Formula	Space group	Method	Remark	Result	expt.
Rb2S3TeY2	P3m1	r2SCAN+rVV10	-	calculated direct gap Eg^dir 2.18 eV; calculated band gap including spin-orbit coupling 1.06 eV	-
C10H12N2O5S	P21	r2SCAN+rVV10	-	calculated direct gap Eg^dir 4.20 eV	-
BiCsI6Mg	P312	r2SCAN+rVV10	-	calculated direct gap Eg^dir 3.25 eV; calculated band gap including spin-orbit coupling 2.09 eV	-
F7Na2Re	C2/c	HSE06 hybrid DFT	-	calculated direct gap Eg^dir 3.73 eV	-
C7H6N4Zn	C2/c	HSE06 hybrid DFT	-	calculated direct gap Eg^dir 5.21 eV; calculated band gap including spin-orbit coupling 5.19 eV	-
Br8NaOs2	P-1	r2SCAN+rVV10	-	calculated direct gap Eg^dir 0.35 eV; calculated band gap including spin-orbit coupling 0.35 eV	-
STl2	P31m	r2SCAN+rVV10	-	calculated direct gap Eg^dir 1.37 eV; calculated band gap including spin-orbit coupling 1.04 eV	STl2 (R-3): band gap 1.0 eV (approximate), band gap 1.2 eV
DyMoO6Pa	P42nm	HSE06 hybrid DFT	4f levels left out	calculated direct gap Eg^dir 1.83 eV	-
O4TaY	P21/c	HSE06 hybrid DFT	-	calculated direct gap Eg^dir 4.30 eV; calculated band gap including spin-orbit coupling 4.29 eV; calculated SOC-corrected minimum direct gap 4.29 eV	O4TaY (C2/c): band gap 5.0 eV (transmittance); O4TaY (phase not stated): optical gap 5.0 eV (luminescence excitation spectrum)
CrF6	R-3	r2SCAN+rVV10	-	calculated direct gap Eg^dir 2.16 eV	-
Am2O8P2Sr	R-3m	r2SCAN meta-GGA	-	calculated direct gap Eg^dir 1.24 eV; calculated band gap including spin-orbit coupling 0.70 eV	-
Li2Se2Zn	P3m1	r2SCAN+rVV10	-	calculated direct gap Eg^dir 2.03 eV	-
AlCa3Sb3	Pnma	HSE06 hybrid DFT	-	calculated direct gap Eg^dir 0.76 eV; calculated band gap including spin-orbit coupling 0.56 eV; calculated SOC-corrected minimum direct gap 0.56 eV	band gap 0.65 eV
Cl6MnTe	C2/m	HSE06 hybrid DFT	-	calculated direct gap Eg^dir 3.44 eV; calculated band gap including spin-orbit coupling 3.15 eV	-
Ce2NCl3	Ibam	HSE06 hybrid DFT	-	calculated direct gap Eg^dir 3.84 eV	-
NiPaS3Sr	Cmcm	HSE06 hybrid DFT	-	calculated direct gap Eg^dir 0.65 eV	-